Crystal  Space group  System  Theory  Remark  Result  experiment
diamond cubic Si  Fd-3m  -  PBEsol  -  volume 20.0 Å³/atom  volume = 20.02 Å³/atom (diffraction)
α-iron  -  -  PBE  -  lattice constant a 2.832 Å; density 8.168 g/cm³; mean distance to the nearest neighbour 2.452 Å; shortest distance between two atoms 2.452 Å  a = 2.87 Å (298 K), density = 7.874 g/cm³ (bcc, 293 K)
Sc4AlN5  C2/m  (110) surface, 8.8 Å film  PBEsol  -  ionization energy 3.28 eV  -
tetragonal LaOBiS2  -  2D form, layer number N = 1  PBE+D3(BJ)  -  cleavage energy 0.70 J/m2  -
Ta2NbC3  I4/mmm  (001) surface, 13.3 Å film  PBE  doubtful: it includes the strain energy of another functional's geometry  surface energy 1.36 J/m2  -
trigonal ordered Ta0.5Nb0.5As0.5P0.5  P3m1, trigonal  -  PBE  -  lattice constant a 3.368 Å; lattice constant c 6.837 Å; density 9.388 g/cm³; mean distance to the nearest neighbour 2.565 Å; shortest distance between two atoms 2.542 Å  -
monoclinic ordered GeS0.5Te0.5  Cm, monoclinic  (010) surface plane, 8.1 Å thick film  LDA  -  ionization energy 5.17 eV  -
orthorhombic ordered Sb2Se1.5S1.5  Pmn21, orthorhombic  -  LDA  doubtful: it includes the strain energy of another functional's geometry  energy of mixing from Sb2Se3 and Sb2S3 in the Pnma structure 8.486 meV/atom  -